compound  symmetry  system  measured  functional  remark  average volume per atom [Å³ per atom]
HfZrNi₄Si₄  Cmmm  -  -  DFT-PBEsol  -  13.3
B1 barium monotelluride  -  pressurized to 2 GPa  BaTe (Fm-3m) at ambient pressure: volume 42.62 Å³/atom (diffraction)  PBE+D3(BJ)  -  39.9
gamma titanium monoaluminide  -  pressurized to 2 GPa  -  PET-OMAD-S (machine-learned potential)  -  15.5
TiMo₂  I4/mmm  -  -  DFT-PBEsol  -  15.3
omega-phase titanium  -  -  Ti (P63/mmc): volume 17.64 Å³/atom (diffraction)  DFT-PBE  -  17.1
TaRuCN  P3m1  -  -  BLYP  doubtful: this method may have relaxed the cell to another structure than the given one  13.1
CuY  Pm-3m  -  -  DFT-PBE  -  21.2
beta-tin elemental silicon  I4₁/amd  -  Si (Fd-3m): volume 20.02 Å³/atom (298 K, diffraction)  RPBE  -  15.5
HgS (mercury(II) sulfide)  P3₁21  -  volume 23.55 Å³/atom (diffraction)  PET-OMAD-S (machine-learned potential)  -  20.4
BeCdSSe  P3m1  -  -  DFT-PBEsol  -  20.5
NbPt₂  Immm  -  volume 15.60 Å³/atom (diffraction)  PET-OMAD-S (machine-learned potential)  -  15.5
Zr₂Ga  I4/mcm  -  volume 20.39 Å³/atom (diffraction)  DFT (LDA)  -  19.2